First-principles data

| Crystal | System | Theory | Computed lowest direct band-gap energy E$_{dir}$ [eV] | measured |
|---|---|---|---|---|
| hexagonal cadmium(II) telluride | (11$\bar{2}$0) plane strained biaxially by -2% | PBE0 | 2.189 | CdTe (P63mc): band gap 1.47 eV (film, UV-Vis absorption) |